Simulation summary

HSE predicts that TlCrSe₂ (thallium chromium selenide) (space group P3̄m1) has a calculated band gap of 0.00 eV.
DD-r2SCANH with spin-orbit coupling gives Mg₂RuH₄ (magnesium ruthenium hydride) (space group Cmcm) an excess of the least direct gap over the band gap by DD-r2SCANH of 1.32 eV.
In the lab, K2MoO4 (C2/m) shows a formation enthalpy of -1499 kJ/mol (monoclinic). r2SCAN+rVV10 gives K2MoO4 (space group C2/m) a formation energy of -2.30 eV/atom.
HSE predicts that PbCd2I3Cl3 (space group R3) has a calculated least direct gap of 2.42 eV.
DD-RSH-CAM with spin-orbit coupling predicts that Mg3AsBr3 (space group Pm-3m) has a calculated excess of the least direct gap over the band gap by DD-RSH-CAM of 0.07 eV.
HSE predicts that NaGeI3 (space group Cmc21) has a calculated least direct gap of 2.80 eV.
r²SCAN gives cubic perovskite caesium tin chloride (remark: without LO-TO splitting) a highest zone-center phonon frequency of 74 cm-1.
the Bethe-Salpeter equation (on r2SCAN's bands) predicts that Sn₂OF₂ (space group C2/m) (gap: G0W0) has a binding energy of the lowest singlet exciton by the Bethe-Salpeter equation of 0.352 eV, a height of the first bright exciton above the lowest singlet of 0.000 meV, a total oscillator strength of the first bright exciton of 2.24 per nm³, a best-polarised oscillator strength of the first bright exciton of 6.7 per nm³ and a height of the lowest singlet exciton above the lowest triplet of 426.3 meV.
HSE predicts that Cs₂LiBiBr₆ (cesium lithium bismuth bromide) (space group P3̄m1) has a calculated least direct gap of 4.17 eV.
r²SCAN gives ThBeB₂O₆ (space group Pca2₁) (without spin polarization) a density of 6.82 g/cm³ and a cohesive energy of 7.02 eV/atom.
PBEsol with the coupling to phonons gives the W-Mo-Tc compound W₂MoTc (space group Fm3̄m) a Sommerfeld coefficient γ of 13.16 mJ/(mol K²).
r²SCAN gives GeF₂ (germanium(II) fluoride) (space group Pnma) a net magnetic moment of 0.00 μB/atom.
r²SCAN gives the La-Pt compound LaPt₅ (space group P6/mmm) a highest vibration at Γ, without the longitudinal shift of 218 cm⁻¹, a lowest optical vibration of 45 cm⁻¹ and a frequency of La in step with its own copies of 82 cm⁻¹.
r²SCAN predicts that AgScO (silver scandium oxide) (space group P4/nmm) has a density of 5.94 g/cm³, a cohesive energy of 5.35 eV/atom and a states at Fermi level of 0.197 per eV per atom.
r2SCAN, of the electrons alone, at long wavelengths predicts that AlNaGeO₄ (space group I4̄) has a refractive index of 1.581 and a birefringence of 0.011.
r2SCAN+rVV10 gives SrB₆O₁₀ (strontium hexaborate) (space group P3₁) a calculated band gap of 5.35 eV.
a calculation of effective masses (r2SCAN on HSE06's structure, without spin-orbit coupling) gives Rb₂CuPdCl₅ (rubidium copper palladium chloride) (space group P4/mmm) a greater of the two carriers' density-of-states masses in r2SCAN of 2.24 mₑ.
r2SCAN+rVV10 gives Hg₄BrF (space group I4mm) a net magnetic moment of 0.00 μB/atom.
HSE predicts that Na2CdO2 (space group I4/mmm) has a calculated band gap of 2.72 eV.
r²SCAN gives Na2ZrI6 (space group P-31m) a calculated band gap of 2.01 eV.
r²SCAN gives Hf₃Ta₂Ga₃H (hafnium tantalum gallium hydride) (space group P6₃/mcm) a net magnetic moment of 0.00 μB/atom.
derived from HSE06 and from r2SCAN's bands fitted to HSE06's (with spin-orbit coupling) predicts that InGeSbO₆ (space group P4₂nm) (temperature: 300, bands: hse06, carriers: holes, doping: 19) has a calculated band gap with spin-orbit coupling of 2.74 eV.
r2SCAN+rVV10 gives GaNaSi₂N₄ (space group I4̄) a calculated band gap of 3.15 eV.
r2SCAN+rVV10 with independent particles and HSE06's gap, at long wavelengths predicts that MgAl₂S₄ (magnesium thioaluminate) (space group R3̄m) has a long-wave birefringence by independent particles of 0.054 and a long-wave refractive index by independent particles of 2.17.
r²SCAN predicts that the Th-Tl compound ThTl (space group Fm3̄m) has a net magnetic moment of 0.00 μB/atom.
Boltzmann equation in PET-MAD, on a structure that the potential relaxed and DFT didn't gives IrSbS (space group Pmn2₁) (temperature: 300) a share of the lattice thermal conductivity that is tunnelling between modes at 300 K by the Boltzmann equation in a learned potential of 0.0 %, a share of the heat-carrying phonons' scattering that is by four-phonon collisions at 300 K by the Boltzmann equation in a learned potential of 4 % and a free path beyond which half of the heat is carried at 300 K by the Boltzmann equation in a learned potential of 119.1 nm.
r2SCAN+rVV10 gives the Ba-Hg compound Ba₄Hg (space group Immm) a net magnetic moment of 0.00 μB/atom.
r²SCAN gives NiSbS (nickel antimonide sulfide) (space group P2₁3) a width of the clear window above the lowest plasmon of 0.00 eV, a width of the hyperbolic range of photon energy of 0.00 eV, a lightness L* of 72, a least plasma energy over polarisations of 2.47 eV and a plasmonic quality −ε1/ε2 at 633 nm of 0.00.
GGA-PBEsol gives Mg₂Ir₃Ge (magnesium iridium germanide) (space group R3̄m) a net magnetic moment of 0.00 μB/atom.
In the lab, Sr2SnS4 (Ama2) shows a volume of 26.61 Å³/atom (diffraction). r2SCAN+rVV10 gives Sr₂SnS₄ (strontium tin sulfide) (space group Ama2) a volume of 26.7 Å³/atom.
r2SCAN+rVV10 gives KAuSe₂ (potassium gold selenide) (space group P4/mbm) a density of 6.09 g/cm³, an energy above competing phases of -54 meV/atom and a cohesive energy of 3.22 eV/atom.
r²SCAN gives Cd₂O₃H₂ (space group P3̄m1) a volume of 11.2 Å³/atom.